First-principles data

formula, space group, system, functional, result, experiment
wurtzite gallium(III) phosphide, P6_3mc, "(11-20) in-plane biaxial strain of -2.25%, no out-of-plane cell relaxation", DD-RSH-CAM, calculated smallest valence-to-conduction band gap at the same k-point 2.154 eV, "GaP (P63mc): band gap 2.19 eV (nanostructure, film, 10 K, photoluminescence excitation)"
monoclinic Pt3HfS3Se5, Pm, -, HISS, calculated smallest valence-to-conduction band gap at the same k-point 1.423 eV, -
monoclinic Al2GaInSb2As2, Cm, "+3.6% uniaxial deformation along [010], cell otherwise fixed", M06-2X, calculated smallest valence-to-conduction band gap at the same k-point 3.190 eV, -
SrZn2O3, Immm, -, DFT (r2SCAN), calculated smallest valence-to-conduction band gap at the same k-point 2.498 eV, -
monoclinic TaLaBa2O6, C2/m, -, mBJ, calculated smallest valence-to-conduction band gap at the same k-point 5.009 eV, -
GaAl3BP5, R3m, +1% biaxial strain in the (0001) plane, DFT (r2SCAN), calculated smallest valence-to-conduction band gap at the same k-point 1.100 eV, -
trigonal Mg2CaSb2, P-3m1, "+1.5% uniaxial deformation along [11-20], cell otherwise fixed", revPBE0, calculated smallest valence-to-conduction band gap at the same k-point 2.599 eV, -
monoclinic AgYSe2, C2, constrained to the YAgS2 lattice, r2SCANh, calculated smallest valence-to-conduction band gap at the same k-point 2.794 eV, -
AlPOS3, P1, -, MS2, calculated smallest valence-to-conduction band gap at the same k-point 3.673 eV, -
monoclinic strontium dialuminate (SrAl4O7), C2/c, (001)-plane biaxial strain: +1%, CAM-B3LYP, calculated smallest valence-to-conduction band gap at the same k-point 8.727 eV, "SrAl4O7 (C2/c): optical gap 5.11 eV (powder, doped with 15% Dy3+, combustion synthesis, UV absorption)"
trigonal Ti2HfSiC4, P3m1, (0001)-plane biaxial strain: +1.6%, DD-RSH-CAM, calculated smallest valence-to-conduction band gap at the same k-point 1.506 eV, -
tetragonal InHg2AgS4, I-42m, "+3% uniaxial deformation along [001], cell otherwise fixed", r2SCANh, calculated smallest valence-to-conduction band gap at the same k-point 0.831 eV; strain-induced change in total energy 4.917 meV/atom; uniaxial stress (tension positive) 2.060 GPa, -
Mg2Zn2SSe3, R3m, -, DFT (r2SCAN), calculated smallest valence-to-conduction band gap at the same k-point 2.188 eV, -
tetragonal barium peroxide, I4/mmm, "(110) in-plane biaxial strain of -4.5%, no out-of-plane cell relaxation", TASK, calculated smallest valence-to-conduction band gap at the same k-point 3.691 eV, -
Sr2AgO2Br, R-3m, -, DFT (PBEsol), calculated smallest valence-to-conduction band gap at the same k-point 3.035 eV, -
monoclinic KSbO2, C2/c, -, hybrid DFT (HSE06), calculated smallest valence-to-conduction band gap at the same k-point 2.913 eV, -
In2ZnGeN4, Pm, on the lattice of In2ZnSnN4, hybrid DFT (HSE06), calculated smallest valence-to-conduction band gap at the same k-point 0.768 eV, -
tetragonal MgHg2CdTe4, I-4, -, hybrid DFT (HSE06), calculated smallest valence-to-conduction band gap at the same k-point 1.153 eV, -
rhombohedral SrBaKRbBr6, R3, constrained to the RbKBaSrI6 lattice, DD-r2SCANH, calculated smallest valence-to-conduction band gap at the same k-point 7.445 eV, -
hexagonal KBrF2, P6_3/mmc, constrained to the RbBrF2 lattice, hybrid DFT (HSE06), calculated smallest valence-to-conduction band gap at the same k-point 4.490 eV, -
rhombohedral Zn4MgSe2Te3, R3m, +1% [1-100] uniaxial strain, rev-vdW-DF2, calculated smallest valence-to-conduction band gap at the same k-point 0.450 eV, -
rhombohedral AgScSe2, R3m, -, MS-B86bl, calculated smallest valence-to-conduction band gap at the same k-point 1.849 eV, -
dolomite-type BaB2TiO6, R-3, -, LMBJ, calculated smallest valence-to-conduction band gap at the same k-point 3.675 eV, -
AgIn2AsS2, I-4m2, at 1 GPa, hybrid DFT (HSE06), calculated smallest valence-to-conduction band gap at the same k-point 0.835 eV, -